Ba3HfTi2O9 (space group P-3m1) was studied in r²SCAN (remark: doubtful), where its hole mass (harmonic mean over directions) equals 1.239 m_e.
YO2 (space group P-1) was studied in r²SCAN, where its lowest optical phonon at the zone centre (negative if imaginary) equals 72.82 cm⁻¹.
Within r²SCAN, rhombohedral sodium bismuth tantalum oxide NaBi2TaO6 (space group R3) (ε_biax = +1.5% in the (10-10) plane) is found to have an energy relative to the unstrained cell of 1.395 meV/atom and a mean in-plane stress, positive in tension of 1.015 GPa.
Within HSE06, orthorhombic titanium niobium ruthenium nitride TiNb2RuN2 (space group Imm2) is found to have a calculated band gap of 0.00 eV.
Within HSE06, orthorhombic intermetallic Ni2AuZn (space group Cmmm) (remark: doubtful) is found to have a mean Fermi velocity of 5.993 10⁵ m/s.
Within vdW-DF-cx, MgCd3 (space group Pm-3m) is found to have a volume of 20.3 Å³ per atom. Measurements on MgCd3 (P63/mmc) find a volume of 21.22 Å³/atom (diffraction).
monoclinic cesium barium tin telluride Cs2BaSn2Te4 (space group C2/m) was studied in MACE-MPA-0 (machine-learned potential), where its bulk modulus equals 13 GPa.
Within RPA@r2SCAN, tetragonal intermetallic Zr2MoAg (space group P4/mmm) is found to have an energy of formation of -0.06 eV per atom.
Within r²SCAN, tetragonal titanium niobium carbide Ti4NbC4 (space group I4/m) is found to have a lowest optical phonon at the zone centre (negative if imaginary) of 177.2 cm⁻¹.
hexagonal niobium selenide NbSe (space group P6_3/mmc) (cell parameters taken from NbS) was studied in LDA, where its lowest optical phonon at the zone centre (negative if imaginary) equals 191.4 cm⁻¹.
hexagonal intermetallic RuPd5 (space group P-62m) (under uniaxial strain of +3% in the [11-20] direction, other dimensions fixed) was studied in MACE-MPA-0 (machine-learned potential), where its energy relative to the unstrained cell equals 8.944 meV/atom and its uniaxial stress, positive in tension equals 5.997 GPa.
monoclinic CGeSi4 (space group Cm) was studied in PET-OMat-S (machine-learned potential), where its volume equals 17.0 Å³ per atom.
CuSiO3 (space group Pmma) was studied in GGA-PBEsol (remark: not the ground state; doubtful: it includes the strain energy of another functional's geometry), where its energy of formation equals -1.88 eV per atom.
Within r²SCAN, cubic indium manganese zinc fluoride In2MnZnF6 (space group Fm-3m) (ε_biax = -1% in the (110) plane) is found to have a net moment of 0.50 μB per atom.
Ag2CdGeSe2Te2 (space group C2) (-1% uniaxial strain along [010]) was studied in HSE06, where its calculated band gap equals 0.72 eV.
tetragonal As2CsMg4P (space group P4/mmm) (P = 3 GPa) was studied in MACE-MPA-0 (machine-learned potential), where its lowest optical phonon at the zone centre (negative if imaginary) equals 60.83 cm⁻¹.
trigonal magnesium cadmium zinc selenide MgCd3Zn2Se6 (space group P3m1) was studied in GGA-PBEsol (remark: without LO-TO splitting), where its top optical phonon equals 306 cm⁻¹.
Within PET-OMAD-S (machine-learned potential), tetragonal intermetallic MgSnBi2 (space group I-42d) is found to have a lowest optical phonon at the zone centre (negative if imaginary) of 24.04 cm⁻¹.
rhombohedral barium magnesium oxide Ba3MgO4 (space group R-3c) was studied in r²SCAN, where its mean electronic relative permittivity equals 3.853, its long-wavelength refractive index (mean over directions) equals 1.963 and its birefringence (extraordinary less ordinary index) equals 0.058.
Within PET-MAD-S 1.6+D3(BJ) (machine-learned potential), tetragonal AsCuGa2S2 (space group I-4m2) is found to have an energy of formation of -0.62 eV per atom.
Within LDA, trigonal CdO6SeSn (space group P312) is found to have a bulk modulus of 134 GPa.
Within r²SCAN, trigonal Al2As3In4P3 (space group P3m1) is found to have a hole mass (harmonic mean over directions) of 0.236 m_e.
Within r²SCAN, orthorhombic Na3NbS2Se2 (space group Fmm2) is found to have a lowest optical phonon at the zone centre (negative if imaginary) of 44.45 cm⁻¹.
Within HSE12s, tetragonal scandium oxide Sc2O (space group I4_1/amd) is found to have a calculated band gap of 0.00 eV.
Within r2SCAN+D3(BJ)-ATM, anatase O2Ti (space group I4_1/amd) (remark: doubtful: the differences between the cells may be largely numerical noise or rounding) is found to have a lowest optical phonon at the zone centre (negative if imaginary) of 142.0 cm⁻¹.
Within GGA-PBEsol, chalcopyrite AgAlS2 (space group I-42d) (-2% uniaxial strain along [001]) is found to have a static permittivity of 8.3.
Within PET-OMat-S (machine-learned potential), tetragonal lanthanum palladium phosphide LaPd5P (space group P4/mmm) is found to have a lowest optical phonon at the zone centre (negative if imaginary) of 71.95 cm⁻¹.
IrO2 (space group P42/mnm) (-1% uniaxial strain along [100]) was studied in revTPSS, where its volume equals 10.8 Å³ per atom. In experiments on unstrained IrO2 (P42/mnm), the volume is 10.68 Å³/atom (diffraction).
rhombohedral BaF6Ge (space group R-3) was studied in optPBE-vdW, where its hole mass (harmonic mean over directions) equals 4.396 m_e, its shear modulus (Hill average) equals 9.24 GPa, its Young's modulus (Hill average) equals 24.61 GPa, its elastic constant C11 equals 44.38 GPa and its elastic constant C12 equals 16.24 GPa.
rhombohedral rubidium potassium oxide RbKO (space group R-3m) was studied in TPSS, where its calculated band gap equals 1.85 eV.
orthorhombic intermetallic V5Sn (space group Cmmm) was studied in LDA (remark: doubtful: it includes the strain energy of another functional's geometry), where its energy of formation equals 0.00 eV per atom.
Within HISS, monoclinic ordered GaSn0.25Ge0.75Se (space group Cm) is found to have a calculated band gap of 0.28 eV.